Computed values

crystal & space group & system & method & remark & mean atomic volume [Å3/atom] & measured \\
\hline
cubic magnesium zinc telluride (Mg$_{3}$ZnTe$_{4}$) & P$\bar{4}$3m & - & AM05 & - & 32.4 & - \\
monoclinic Cd$_{2}$Hg$_{3}$STe$_{4}$ & Cm & - & MACE-MPA-0 (machine-learned potential) & - & 34.8 & - \\
monoclinic Zr-Sc-Fe-Pt compound ZrSc$_{2}$Fe$_{3}$Pt$_{6}$ & C2/m & - & PET-OMat-S (machine-learned potential) & - & 15.5 & - \\
orthorhombic magnesium lutetium oxide (MgLu$_{2}$O$_{4}$) & Imma & - & r²SCAN & - & 13.2 & - \\
orthorhombic Fe$_{4}$SbAs & Imma & - & N12 & doubtful: it relaxed to a cell whose proportions differ from the given one's by over 8% & 13.0 & - \\
hexagonal zirconium sulfide (Zr$_{2}$S) & P6$_{3}$/mmc & -1.5% uniaxial strain along [0001] & LDA & - & 19.2 & - \\
cubic zinc oxide (ZnO) & F$\bar{4}$3m & - & PBEsol0 & - & 11.5 & ZnO (P63mc): volume 11.90 Å³/atom (293 K, diffraction) \\
Nb3TiC2N2 & Pmm2 & - & r²SCAN & - & 10.7 & - \\
rhombohedral Rh-Cu-Al compound RhCu$_{2}$Al$_{4}$ & R$\bar{3}$m & - & HSE06 & - & 14.4 & - \\
monoclinic InAlSSe & Pm & - & rev-vdW-DF2 & - & 26.0 & - \\
monoclinic CuAgN$_{2}$C$_{2}$O$_{2}$ & C2/m & - & rVV10 & - & 14.8 & - \\
monoclinic W$_{4}$S$_{6}$TeSe & Cm & - & rVV10 & - & 20.1 & - \\
hexagonal yttrium cobalt boride (YCo$_{3}$B$_{2}$) & P6/mmm & at 20 GPa & LDA & - & 9.6 & YCo3B2 (P6/mmm) at ambient pressure: volume 11.11 Å³/atom (diffraction) \\
tetragonal calcium platinum silicide (CaPtSi$_{3}$) & I4mm & - & PBEsol & - & 17.4 & - \\
monoclinic Al$_{5}$NAs$_{3}$Sb & Cm & - & vdW-DF-C09 & - & 21.2 & - \\
tetragonal titanium diselenide (TiSe$_{2}$) & P4$_{2}$/mnm & - & LDA+U & - & 22.1 & TiSe2 (P-3m1): volume 21.80 Å³/atom (diffraction) \\